{"compound": "half-Heusler LuPtBi", "method": "HSEsol", "ΔHf [eV per atom]": -1.19}
{"compound": "Er", "space_group": "P63/mmc", "method": "RPBE", "bulk modulus K [GPa]": 41, "experiment": "bulk modulus 41.1 GPa (298 K, isothermal)"}
{"compound": "α-gallium telluride", "method": "PBE", "ΔHf [eV per atom]": -0.37, "experiment": "formation enthalpy -78 kJ/mol, or -0.40421 eV/atom (298 K, calorimetry)"}
{"compound": "Cs₂CdGe₃S₈", "space_group": "P2₁2₁2₁", "method": "revPBE", "remark": "it relaxed far from the starting structure", "lattice parameter a [angstrom]": 7.712, "b-axis lattice constant [angstrom]": 14.571, "length of lattice vector c [angstrom]": 17.666, "experiment": "a = 7.419, b = 12.51, c = 17.084 Å (293 K, diffraction, on the paper's own axes)"}